Q: What does r²SCAN give for rhombohedral barium hexafluoronickelate(IV) (R-3m)?
A: The density ρ is 4.78 g cm⁻³, the formation energy ΔE_cp relative to the most competing phases is -142 meV per atom and the cohesive energy (E_coh) is 4.27 eV atom⁻¹.

Task: estimate the r²SCAN result for cubic copper(I) tetracyanoborate (P-43m).
Answer: net magnetization 0.00 Bohr magnetons per atom

Task: estimate the r²SCAN result for monoclinic Li4FeSbO6 (C2).
Answer: density ρ 4.49 g cm⁻³, formation energy ΔE_cp relative to the most competing phases -3 meV per atom and cohesive energy (E_coh) 4.53 eV atom⁻¹

Task: estimate the r2SCAN+U result for orthorhombic Cs2LiMnO4 (Pmn2_1) (remark: the magnetic order is undecided).
Answer: net magnetization 0.25 Bohr magnetons per atom

Task: estimate the PBE result for Fe2Ga9 (I4/mmm).
Answer: cell volume per atom 17.2 Å^3/atom

Q: What does r²SCAN give for orthorhombic NbRuGe (Pnma) (NSP calculation)?
A: The density ρ is 9.54 g cm⁻³, the cohesive energy (E_coh) is 6.00 eV atom⁻¹ and the total DOS at the Fermi energy is 0.729 per eV per atom.

Task: estimate the r²SCAN result for orthorhombic GdCo2Ni4Si4 (Amm2).
Answer: maximum magnetic moment on an individual atom 6.99 μB, magnetization 0.69 T, abs(P(E_F)) 19 % and energy of the lowest non-ferromagnetic order relative to the ferromagnetic state 2 meV per magnetic atom

Q: What does r²SCAN give for rhombohedral V5C3H2 (R-3m)?
A: The shear modulus G is 144 GPa and the elastic modulus is 363 GPa.

Task: estimate the PBE result for cubic La2AgIn (Fm-3m).
Answer: net magnetization 0.09 Bohr magnetons per atom

Q: What does r²SCAN give for BaZr(BO3)2 (R-3)?
A: The density ρ is 4.37 g cm⁻³, the formation energy ΔE_cp relative to the most competing phases is -29 meV per atom and the cohesive energy (E_coh) is 6.89 eV atom⁻¹.

Q: What does r²SCAN give for monoclinic Ba2CoO4 (C2/m)?
A: The maximum magnetic moment on an individual atom is 2.92 μB, the magnetization is 0.00 T and the energy of the lowest non-ferromagnetic order relative to the ferromagnetic state is -23 meV per magnetic atom.
Experiment gives Ba2CoO4 (P21/c) an ordered moment of 2.69 μB (for Co, at 5 K, by neutron diffraction, on a single crystal).

Task: estimate the r²SCAN result for cubic Li2RhH6 (Fm-3m).
Answer: ΔH_f -0.12 eV atom⁻¹